DFT results

| Formula | Space group | Case | measured | Method | Remark | Result |
|---|---|---|---|---|---|---|
| thulium rhodium germanide (Tm2Rh3Ge5) | No. 15 | - | - | r2SCAN meta-GGA | - | density 9.64 g/cm³; energy above competing phases 22 meV/atom; states at Fermi level 0.41 per eV per atom |
| HoWO4Cl | C2/m | - | - | HSE06 hybrid DFT | 4f levels left out | computed band gap 4.5 eV |
| La4Ga2O9 | P21/c | (12-2) surface | - | r2SCAN meta-GGA | perhaps lowered by a distortion | surface energy 1.1 J/m² |
| Ba-Sr-Pd compound BaSrPd | No. 160 | - | - | r2SCAN+rVV10 | - | net magnetic moment 0.0 μB per atom |
| BiVWO7 | P21 | - | - | r2SCAN+rVV10 | - | volume 12 Å³ per atom |
| bismuth aluminum oxide (BiAlO3) | No. 87 | - | - | r2SCAN meta-GGA | - | bulk modulus 82 GPa |
| Ca5Al4Ge4V2O24 | No. 5 | spin-restricted | - | HSE06 hybrid DFT | - | volume 12 Å³ per atom |
| HfSn2O6 | P42/mnm | - | - | r2SCAN meta-GGA | - | formation energy -2.5 eV per atom |
| pseudocubic Si3P4 | No. 215 | - | - | r2SCAN meta-GGA | - | formation energy -0.1 eV per atom |
| lanthanum bismuth oxide (LaBiO3) | No. 166 | - | - | HSE06 hybrid DFT | - | computed least direct gap 3.44 eV |
| inverse spinel Mg2SnO4 | No. 74 | - | - | HSE06 hybrid DFT | - | formation energy -2.3 eV per atom |
| lanthanum palladium selenide (La8Pd9Se12) | No. 122 | - | - | r2SCAN meta-GGA | - | shear modulus 30 GPa; Young's modulus 79 GPa |
| ZnInO(PO4) | Pnma | - | - | r2SCAN+rVV10 | - | formation energy -2.1 eV per atom |
| TiPt6Sb | R-3m | - | - | r2SCAN meta-GGA | - | net magnetic moment 0.0 μB per atom |
| barium lead hafnium oxide (Ba2PbHf2O7) | No. 129 | - | - | r2SCAN meta-GGA | - | net magnetic moment 0.0 μB per atom |
| Mg5Sn3Si2P10 | I-4 | - | - | HSE06 hybrid DFT | - | computed band gap with spin-orbit coupling 2.28 eV |
| Na4Sb2O5 | No. 8 | - | - | GGA-PBEsol | - | density 4.21 g/cm³; energy above competing phases 113 meV/atom |
| Ga4GeSb2Te | I-42m | - | - | HSE06+D3 | - | net magnetic moment 0.0 μB per atom |
| cobalt antimonide (Co10Sb3) | No. 194 | - | - | r2SCAN meta-GGA | - | volume 15 Å³ per atom |
| manganese gallium boride (Mn5GaB2) | No. 140 | (103)-oriented surface | - | r2SCAN meta-GGA | - | surface energy 1.9 J/m² |
| calcium nickel oxide (CaNi3O6) | No. 176 | - | - | r2SCAN+U | - | volume 12 Å³ per atom |
| TaNb2O7F | No. 59 | - | - | r2SCAN meta-GGA | - | density 5.23 g/cm³; energy above competing phases 52 meV/atom; cohesive energy 6.76 eV/atom |
| ZnSO4 | No. 82 | - | ZnSO4 (Pnma): volume = 11.48 Å³/atom (diffraction) | HSE06 hybrid DFT | - | volume 16 Å³ per atom |
| zinc tin fluoride (ZnSnF6) | No. 148 | - | - | r2SCAN+rVV10 | - | formation energy -2.7 eV per atom |